First-principles data

Compound; Symmetry; Case; Functional; Remark; Highest phonon wavenumber at q = 0 (without LO–TO splitting) [cm⁻¹]; lab value
Sc2AlN3; I4/mmm; +2.25% uniaxial strain along [001]; PET-MAD-S 1.6 (machine-learned potential); without LO-TO splitting; 696; -
Y2ScAlO6; R-3, #148; -; PET-OMat-S (machine-learned potential); without LO-TO splitting; 688; -
ordered Ti0.5Zr0.5S0.5Se1.5; P3m1, #156; on the lattice of TiMoSSe3; rVV10; without LO-TO splitting; 359; -
Sr2CuSn3; Cm, #8; -; HSE06; without LO-TO splitting; 158; -
AuGaSTe; Cc, #9; -; HSE06; without LO-TO splitting; 381; -
ordered Cu2ZrSe1.5S1.5; Cm, #8; -3% biaxial strain in the (001) plane; PBEsol; without LO-TO splitting; 356; -
Mg3MoP4; Pmn2_1, #31; +1% uniaxial strain along [100], other dimensions held; PBEsol; without LO-TO splitting; 420; -
CsRbCaBrI3; Imm2, #44; -; r2SCAN; without LO-TO splitting; 214; -
LaPdInGa2; I-4m2, #119; -; r2SCAN; without LO-TO splitting; 225; -
ordered GaTe0.75Se0.25; P3m1, #156; +0.75% shear strain between [0001] and [11-20]; MACE-MPA-0+D3(BJ) (machine-learned potential); without LO-TO splitting; 257; -
ZnZr3N; Pmmm, #47; -; PBEsol; without LO-TO splitting; 613; -
ordered In0.6Ga0.2Al0.2N; R3m, #160; +3% biaxial strain in the (10-10) plane; GFN1-xTB (tight binding); without LO-TO splitting; 488; -
NiSn; P6_3/mmc, #194; -; MACE-MPA-0 (machine-learned potential); without LO-TO splitting; 233; -
Mo2RhCo; Pmmm, #47; +2.4% uniaxial strain along [001]; HSE06; without LO-TO splitting; 235; -
Na2TlCl3; Immm, #71; -; r2SCAN; without LO-TO splitting; 182; -
rutile SnO2; P42/mnm; +1.6% uniaxial strain along [110], other dimensions held; HSE06; without LO-TO splitting; 759; unstrained SnO2 (rutile, P42/mnm): highest zone-centre phonon 776 cm⁻¹ (B2g Raman)
In3AlAs3Sb; Pmm2; at 2 GPa; CHGNet 0.3.0 (machine-learned potential); "doubtful: it relaxed to a cell whose proportions differ from the given one's by over 8%; without LO-TO splitting"; 242; -
ordered AuIn0.5Ga0.5Te2; I-42m, #121; -; PET-OMat-S (machine-learned potential); without LO-TO splitting; 182; -
BaSrAsI; R3m; on the lattice of BaSrSbI; PBEsol; without LO-TO splitting; 127; -
Fr3YF6; I4/m, #87; -; PET-MAD-S 1.6+D3(BJ) (machine-learned potential); without LO-TO splitting; 441; -
ordered Hg0.25Cd0.75S0.5Se0.5; R3m, #160; -; PBEsol; without LO-TO splitting; 279; -
Li3Tl; Fm-3m, #225; -; rVV10; without LO-TO splitting; 331; -
LiAlI4; I-4; -1.5% biaxial strain in the (100) plane; PET-MAD-S 1.6 (machine-learned potential); without LO-TO splitting; 336; -
VRuNi; P-6m2, #187; -; HISS; without LO-TO splitting; 292; -
Au2Pd2SnSb; I4mm, #107; -; PBEsol; without LO-TO splitting; 170; -
LuAuO2; P6_3/mmc, #194; -; r2SCAN+D3(BJ); without LO-TO splitting; 700; -
zinc-blende cadmium monosulfide; F-43m, #216; +1% biaxial strain in the (110) plane; r2SCAN; without LO-TO splitting; 227; CdS (F-43m): highest zone-centre phonon 246 cm⁻¹ (film, 4.1 nm, 100 K, in situ resonant Raman)
NaFe2IO6; R3; -; r2SCAN; without LO-TO splitting; 676; -
ordered Mo0.5W0.5SiC2; P3m1, #156; -; HSE06; without LO-TO splitting; 840; -
In2Si2S3O3; P1, #1; -1% uniaxial strain along [001]; PET-MAD-S 1.6 (machine-learned potential); without LO-TO splitting; 843; -
Ag2PbZrS2Se2; C2, #5; -; PET-MAD-S 1.6 (machine-learned potential); without LO-TO splitting; 343; -
ordered In0.5Al0.5N; R-3m, #166; at 3 GPa; PBEsol; without LO-TO splitting; 619; -